First-principles data

compound & space group & case & experiment & functional & remark & result \\
\hline
tetragonal ZrPtO$_4$ & I4$_1$md & - & - & MACE-MPA-0 (machine-learned potential) & - & C44 64.64 GPa; Voigt-Reuss-Hill Poisson ratio ν$_{VRH}$ 0.361; aggregate compressional wave velocity V$_P$ 5.849 km s⁻¹; isotropic aggregate V$_S$ 2.727 km s⁻¹; Θ$_D$ (elastic) 395.7 K \\
trigonal ScHf$_3$C$_2$Te$_2$ & P$\bar{3}$m1 & P-3m1 order with 17% unlike pairs & - & PET-MAD-S 1.6 (machine-learned potential) & - & isotropic shear modulus μ (Hill approximation) 99.13 GPa; E$_{Hill}$ 236.6 GPa; highest zone-center phonon frequency of the computed cell 540.2 cm-1; relative energy vs. P3m1 ordering 0.493 meV atom⁻¹; Voigt-Reuss-Hill Poisson ratio ν$_{VRH}$ 0.194; aggregate compressional wave velocity V$_P$ 5.069 km s⁻¹ \\
MnTaMoIr & P-43m & - & - & r2SCAN meta-GGA & doubtful & electronic density of states near the Fermi level (within about 0.4 eV) 0.680 states/eV per atom; spin polarization P close to the Fermi level 70.62 %; isotropic shear modulus μ (Hill approximation) 92.81 GPa; E$_{Hill}$ 243.4 GPa; highest zone-center phonon frequency of the computed cell 250.3 cm-1; largest local magnetic moment (spin contribution) 3.585 Bohr magnetons \\
trigonal TlGeP & P3m1 & - & - & DFT-LDA & - & enthalpy of formation 0.13 eV per atom \\
Mg2Zn2CdSe4Te & Cm & R3m order with 20% unlike pairs & - & HSE06 hybrid DFT & - & computed electronic band gap 1.53 eV \\
orthorhombic Cd$_4$SSe$_2$Te & Pmm2 & at 2 GPa & - & MACE-MPA-0 (machine-learned potential) & - & cell volume per atom 29.3 A^3/atom \\
cubic Hf$_6$WSi & Pm$\bar{3}$ & - & - & DFT (PBEsol) & - & electronic density of states near the Fermi level (within about 0.2 eV) 1.457 states/eV per atom \\
monoclinic ScBi$_2$SeS$_3$Cl & Cm & -0.75% biaxial strain in the (001) plane & - & r2SCAN meta-GGA & doubtful: a label or description may not fit the structure that was computed & cell volume per atom 24.7 A^3/atom \\
monoclinic PbSn$_4$HgSe$_6$ & P2/m & +3% biaxial strain in the (010) plane & - & r2SCAN meta-GGA & - & cell volume per atom 27.9 A^3/atom \\
monoclinic Cr$_2$CdC & Cm & spins 120° spiral & - & rVV10 & - & electronic density of states near the Fermi level (within about 0.4 eV) 0.893 states/eV per atom \\
orthorhombic Cr$_2$B (dichromium boride) & Fddd & +3.6% biaxial strain in the (001) plane & unstrained Cr2B (Fddd): band gap = 0 eV (a metal, no gap) & HSEsol & - & computed electronic band gap 0.00 eV \\
BeCd4Te5 & I-4 & - & - & r2SCAN meta-GGA & - & enthalpy of formation -0.53 eV per atom \\